{"compound": "tetragonal NiCo2Fe", "space_group": "I-4m2", "system": "+1.6% biaxial strain in the (001) plane", "method": "DFT-LDA", "calculated band-gap energy [eV]": 0.00}
{"compound": "monoclinic TaPtF6", "space_group": "C2/m", "method": "rev-vdW-DF2", "volume [A^3/atom]": 15.2}
{"compound": "YVS4", "space_group": "I41/a", "method": "HSE06 hybrid DFT", "average electron effective mass [m₀]": 1.30}
{"compound": "orthorhombic Ni5Co7", "space_group": "Pmm2", "system": "+1% uniaxial strain along [001]", "method": "HISS", "remark": "doubtful", "E_strained − E_unstrained [meV per atom]": -31.55, "uniaxial stress (tension positive) [GPa]": 2.153}
{"compound": "monoclinic BiAuO2", "space_group": "P2_1/m", "method": "r2SCAN+D3(BJ)", "volume [A^3/atom]": 17.2}
{"compound": "Cs3FeO4", "space_group": "I4/mmm", "method": "HSE06 hybrid DFT", "unit-cell parameter a [Å]": 6.738, "unit-cell parameter c [Å]": 8.234, "crystal density [g cm⁻³]": 4.607, "⟨d_NN⟩ [Å]": 2.286}
{"compound": "monoclinic C14H8Se2", "space_group": "P2_1/c", "method": "rVV10", "K_0 [GPa]": 13}
{"compound": "monoclinic Mn4As3", "space_group": "C2/m", "method": "PET-OMat-S (machine-learned potential)", "remark": "not the ground state", "E_f [eV atom⁻¹]": -0.20}
{"compound": "Ti2Al7", "space_group": "Fmmm", "method": "r2SCAN meta-GGA", "electronic DOS in a window of about ±0.2 eV centered on the Fermi energy [states/eV per atom]": 0.487}
{"compound": "orthorhombic CO", "space_group": "Pnma", "system": "at 2 GPa", "method": "DFT-LDA", "average electron effective mass [m₀]": 1.15}
{"compound": "trigonal Nb2W2CN", "space_group": "P3m1", "method": "HSE06 hybrid DFT", "electronic DOS in a window of about ±0.2 eV centered on the Fermi energy [states/eV per atom]": 0.366}
{"compound": "orthorhombic GaInAsSb", "space_group": "Pmmn", "method": "HSE06 hybrid DFT", "remark": "doubtful", "electronic DOS in a window of about ±0.2 eV centered on the Fermi energy [states/eV per atom]": 0.286}
{"compound": "tetragonal GaZnTi2", "space_group": "P4/mmm", "system": "+2.4% biaxial strain in the (001) plane", "method": "PET-OMat-S (machine-learned potential)", "E_strained − E_unstrained [meV per atom]": 4.153, "half-trace of the in-plane stress tensor (compression negative) [GPa]": 2.041}
{"compound": "monoclinic C20H28Br2O4", "space_group": "P2_1/c", "method": "HSE06+D3", "volume [A^3/atom]": 9.6, "experiment": "volume = 9.72 Å³/atom (100 K, diffraction)"}
{"compound": "monoclinic CdZnMg4O6", "space_group": "C2", "method": "HSE06 hybrid DFT", "calculated band-gap energy [eV]": 3.66}
{"compound": "orthorhombic SnIn5Ru6", "space_group": "Cmmm", "method": "r2SCAN meta-GGA", "electronic DOS in a window of about ±0.4 eV centered on the Fermi energy [states/eV per atom]": 0.927}
{"compound": "orthorhombic Al3Rh4Mg", "space_group": "Cmmm", "system": "+1.5% biaxial strain in the (001) plane", "method": "DFT (PBEsol)", "electronic DOS in a window of about ±0.2 eV centered on the Fermi energy [states/eV per atom]": 0.184, "E_strained − E_unstrained [meV per atom]": 6.301, "half-trace of the in-plane stress tensor (compression negative) [GPa]": 5.140}
{"compound": "tetragonal MoIn", "space_group": "P4/nmm", "method": "PET-OMat-S (machine-learned potential)", "volume [A^3/atom]": 19.3}
{"compound": "rhombohedral BiSnInAu3", "space_group": "R3", "method": "OFR2", "remark": "doubtful: it includes the strain energy of another functional's geometry", "E_f [eV atom⁻¹]": -0.05}
{"compound": "monoclinic Ti4K2O9", "space_group": "C2/m", "system": "at 16 GPa", "method": "DD-r2SCANH", "calculated minimum direct energy gap [eV]": 5.885, "experiment": "Ti4K2O9 (C2/m) at ambient pressure: band gap = 3.54 eV (optical absorption edge)"}
{"compound": "cubic AlNi4W", "space_group": "F-43m", "method": "r2SCAN meta-GGA", "remark": "doubtful", "ν (Hill average)": 0.320, "isotropic aggregate V_P [km s⁻¹]": 5.936, "polycrystalline transverse sound velocity [km s⁻¹]": 3.053, "elastic Debye temperature θ_D [K]": 446.8}
{"compound": "trigonal Al2CrTa3C2", "space_group": "P3m1", "method": "HSE06 hybrid DFT", "E_f [eV atom⁻¹]": -0.38}
{"compound": "cubic SnPdPtMn", "space_group": "F-43m", "system": "at 4 GPa", "method": "WC", "electronic DOS in a window of about ±0.2 eV centered on the Fermi energy [states/eV per atom]": 0.478, "mean carrier speed at the Fermi energy [10⁵ m/s]": 6.243, "spin polarization around the Fermi energy [%]": -21.09, "highest spin moment of any atom [μB]": 3.658}
{"compound": "Kr", "space_group": "P63/mmc", "system": "at 0.5 GPa", "method": "rVV10", "hole effective mass m_h* harmonically averaged over directions [m₀]": 1.579}